| formula | space group | case | theory | remark | result | lab value |
|---|---|---|---|---|---|---|
| CsI (cesium iodide) | #225 | (0 0 1) facet, 15.6 Å film | r2SCAN | - | nearest-neighbor distance averaged over all atoms 3.861 Å; height difference between the highest and lowest nuclei in the film 11.67 Å; separation of the closest pair of atoms 3.849 Å | - |
| Na3Cu2F5 | I4/mmm | (110) surface, 7.1 Å film | PBE+U+D3(BJ) | - | ionization potential (IP) 3.49 eV | - |
| AlTaO4 (aluminum tantalate) | #109 | - | PBE | - | directionally averaged hole effective mass (harmonic mean) 1.847 m0 | - |
| fcc copper | - | (1 1 0) facet, 6.3 Å film | AM05 | doubtful: it includes the strain energy of another functional's geometry | surface formation energy 1.89 J/m^2 | Cu (Fm-3m): mean surface energy = 1.67 J/m² (near melting point) |
| ReSSe | #2 | point defect Cl_S (site 1 of 2), 25% Cl | rSCAN | - | calculated max. energy gap near EF 0.851 eV; calculated electronic gap between occupied and empty levels 0.000 eV | undoped ReSSe (alloy, P-1): optical gap = 1.39 eV (exciton peak in optical absorption) |
| Sc6AlIn3N10 | #6 | - | PBEsol | - | mean separation ⟨d⟩ between indium and its 6 closest neighbors 2.294 Å; mean separation ⟨d⟩ between aluminum and its 6 closest neighbors 2.163 Å | - |
| W3MoTe8 | Pm | - | PBE+D3(BJ) | - | a 6.276 Å; unit-cell edge length b 3.483 Å; lattice constant c 13.55 Å; D_calc 9.356 g/cm³; nearest-neighbor distance averaged over all atoms 2.742 Å; β (conventional cell) 90.12 deg | - |
| SnCuO2 | #99 | ultrathin sheet, 4 layers | vdW-DF-cx | doubtful | vacuum work function 5.16 eV | - |
| I-copper tungsten sulfide | - | ultrathin sheet, 1 layer | SCAN | doubtful: it includes the strain energy of another functional's geometry | formation energy -0.52 eV/atom | - |
| VF4 (vanadium tetrafluoride) | - | point defect Sc_V in a sheet, 1 in 4 | LDA | - | a 4.544 Å; unit-cell edge length b 5.499 Å; z_max − z_min of the atomic positions 2.996 Å; ⟨d⟩ from the doped site to its 6 NNs 2.006 Å; change in the in-plane area per atom 0.341 % | - |
| TaTi | #221 | - | PBE | - | D_calc 10.85 g/cm³; nearest-neighbor distance averaged over all atoms 2.833 Å; mean separation ⟨d⟩ between tantalum and its 8 closest neighbors 2.833 Å; mean separation ⟨d⟩ between titanium and its 8 closest neighbors 2.833 Å | - |
| TiNbCN | R3m | - | r2SCAN | - | DOS within ~0.4 eV of EF 0.333 states/eV per atom | - |